When PuCl3 (space group P63/mmc) is calculated with HSE06 hybrid DFT, the total magnetic moment per atom is 1.25 Bohr magnetons per atom.
When RuNi3Cu4 (space group P-4m2) is calculated with DFT-LDA (remark: doubtful), the atomic volume is 10.9 Å^3/atom.
We ran r2SCAN meta-GGA on AuInSn (space group C2/m) and found that its calculated energy gap is 0.00 eV.
We ran PET-OMat-S (machine-learned potential) on In2SnGeS4 (space group P2/m) and found that its lowest q = 0 optical phonon frequency ν_opt (minus sign if imaginary) is -26.60 1/cm.
When ZrGeSi2O8 (space group P3) is calculated with r2SCAN meta-GGA, the D_calc is 2.576 g cm⁻³, the mean nearest-neighbour distance is 1.653 angstrom, the unit-cell parameter a is 5.279 angstrom, the lattice parameter c is 9.294 angstrom and the mean Zr-site bond distance (CN = 4) is 1.952 angstrom.
When ThRhP (space group F-43m) is calculated with HSE06 hybrid DFT, the calculated energy gap is 1.30 eV.
We ran r2SCAN meta-GGA on Ti3Ni2In3 (space group P-62m) and found that its E_form is -0.33 eV per atom.
When PtAgCuAl5 (space group P3m1) is calculated with M06-SX, the calculated energy gap is 0.00 eV.
When XeF2 (space group Fm-3m) is calculated with DFT-LDA (remark: doubtful: it includes the strain energy of another functional's geometry), the energy difference ΔE with respect to the I4/mmm phase is 705.5 meV/atom.
When PtFe4Ni3 (space group C2) (+4.5% uniaxial strain along [100], other dimensions held) is calculated with PET-OMat-S (machine-learned potential), the E(ε) − E(0) is 20.23 meV/atom and the longitudinal stress in uniaxial tension (+) or compression (−) is 11.25 GPa.
We ran DFT-LDA on a nanosheet of CdSnSeTe (+1% biaxial strain in its plane) (remark: doubtful) and found that its ionization potential is 4.86 eV.
We ran HSE06 hybrid DFT on SrLiP (space group P6_3/mmc) (on the lattice of SrLiAs) and found that its calculated direct gap Eg,dir is 2.146 eV.
When Mo4W5 (space group P-3m1) (on the lattice of Ta4W5) is calculated with PET-OMAD-S (machine-learned potential), the bulk elastic modulus is 226 GPa.
When Sb2S2Se (space group R3m) is calculated with GW (G₀W₀@r²SCAN), the calculated direct gap Eg,dir is 0.512 eV. Measurements on Sb2S2Se (alloy, Pnma) find a band gap of 1.42 eV (film, optical transmission).
We ran r2SCAN meta-GGA on CrIr3Ru2 (space group Amm2) (-1.5% uniaxial strain along [010]) and found that its atomic volume is 13.4 Å^3/atom.
When CoPt2Ni3Si6 (space group P4mm) (+1% uniaxial strain along [110]) is calculated with DFT (PBEsol), the reflectance (589 nm) is 50.45 %, the refractive index at a wavelength of 589 nm is 3.524, the k (589 nm) is 2.825, the refractive index at a wavelength of 193 nm is 1.857 and the k (193 nm) is 2.521.